DFT results

Crystal, Symmetry, Case, Functional, Remark, Result, expt.
NaCd2GaSe3S, Cm, -, PET-MAD-S 1.6 (machine-learned potential), -, volume 26.8 Å³ per atom, -
BaTiPb2O6, P4mm, -, SevenNet-l3i5 (machine-learned potential), -, energy of formation -1.99 eV per atom, -
1T-SnSe2, P-3m1, at 1 GPa, DD-r2SCANH, -, theoretical band gap 1.27 eV, "SnSe2 (CdI2 type (C6), P-3m1) at ambient pressure: band gap = 1.0 eV (indirect)"
Na2AuCuSe2, C2/m, -, r²SCAN, -, theoretical band gap 0.94 eV, -
Ag2Al3Pd2, Imm2, -, r2SCAN+D3(BJ), -, volume 15.1 Å³ per atom, -
Cu2ZnI4, I-42m, "+2% uniaxial strain along [100], other dimensions held", GGA-PBEsol, -, theoretical smallest direct gap 1.638 eV, "Cu2ZnI4 (I-42m): band gap = 3.1 eV (film, optical absorption)"
AsF3, Cmcm, -, r2SCAN+D3(BJ), without LO-TO splitting, top optical phonon 664 cm⁻¹, -
SnGeSe4, P-42c, -, HSE, -, theoretical band gap 1.23 eV, -
HfO3Sn, P21/m, -, r²SCAN, without LO-TO splitting, top optical phonon 675 cm⁻¹, -
C3HfZr2, P3m1, biaxially strained by +0.8% in the (0001) plane, GGA-PBEsol, -, lowest optical phonon at the zone centre (negative if imaginary) 75.56 cm⁻¹, -
Cu2Ta, Fmmm, -, TM, doubtful: the cell isn't fully relaxed, energy of formation 0.12 eV per atom, -
AgCdCuS4Sn, I-4, -, MACE-MPA-0 (machine-learned potential), -, shear modulus (Hill average) 17.08 GPa; Young's modulus (Hill average) 46.36 GPa; highest zone-centre vibration of the computed cell 308.1 cm⁻¹; energy of mixing from Cu2CdSnS4 and Ag2CdSnS4 in the I-42m structure -1.232 meV/atom; Poisson's ratio (Hill average) 0.357; longitudinal speed of sound in a polycrystal 4.045 km/s, -
NbNi2In, P4/mmm, -, HSE, doubtful: it includes the strain energy of another functional's geometry, energy of formation -0.16 eV per atom, -
H2S3SeY2, Pm, "+1.5% strain along [010], no Poisson relaxation", HSE06+D3(BJ), -, "theoretical smallest direct gap 3.189 eV; energy relative to the unstrained cell 1.224 meV/atom; uniaxial stress, positive in tension 1.234 GPa", -
MgSe3Zn2, P3m1, -, GLLB-SC, -, mean electron mass 0.15 electron masses, -
AlCNb2, R3m, -, HSE12, -, theoretical band gap 0.00 eV, "AlCNb2 (MAX phase): band gap = 0 eV (metallic, no gap)"
CdPb2S3, Immm, constrained to the MgPb2S3 lattice, r²SCAN, -, theoretical band gap 0.71 eV, -
VZrS3Te, P3m1, on the lattice of HfZrS3Te, HSE06+D3(BJ), -, theoretical band gap 0.00 eV, -
Mg2BiS, R-3m, -, GGA-PBEsol, -, energy of formation -0.78 eV per atom, -
SnGeSi8, Cm, -, WC, -, theoretical band gap 0.25 eV, -
Lu3OY, Pm-3m, P = 0.5 GPa, HSE12s, without LO-TO splitting, top optical phonon 213 cm⁻¹, -
CdMgO6Sn2, R3, -, GGA-PBEsol, -, volume 11.9 Å³ per atom, -
OSe3Sr4, Pmmm, -, HSE, -, theoretical band gap 2.74 eV, -
FeP2, I4/mcm, -, PBEsol+DMFT, -, theoretical band gap 0.00 eV, FeP2 (Pnnm): band gap = 0.37 eV